Ge₂Sb₂Te₅ [#156]; r²SCAN+D4; mean atomic volume: 30.6 Å³ per atom
BaP₂Ru₂ [#139]; optB86b-vdW; mean atomic volume: 19.6 Å³ per atom
HfMoSi [#216]; DFT-r2SCAN; mean atomic volume: 19.2 Å³ per atom
KNaCa2(CO3)2F2 [P-3m1]; DFT-r2SCAN; mean atomic volume: 13.2 Å³ per atom
SbTa₂Ti₃ [#123]; DFT-PBEsol; mean atomic volume: 17.4 Å³ per atom
InK₂Te₄Tl [#121]; r²SCAN+rVV10; mean atomic volume: 34.1 Å³ per atom
FeLiNi₂O₄ [#123]; r²SCAN+U; mean atomic volume: 8.8 Å³ per atom
CuSbSe2 [P3m1]; DFT-r2SCAN; mean atomic volume: 23.5 Å³ per atom
BiCsMg [#129]; r²SCAN+rVV10; mean atomic volume: 37.5 Å³ per atom
Pb4PtS3 [Pm-3m]; DFT-r2SCAN; mean atomic volume: 25.1 Å³ per atom
La2WO6 [P212121]; DFT-r2SCAN; mean atomic volume: 14.9 Å³ per atom; vs measured: La2WO6 (Pmn21): volume 15.04 Å³/atom (298 K, diffraction)
Li₂O₃Si [#36]; DFT-HSE06; mean atomic volume: 9.8 Å³ per atom; vs measured: volume 9.83 Å³/atom (298 K, diffraction)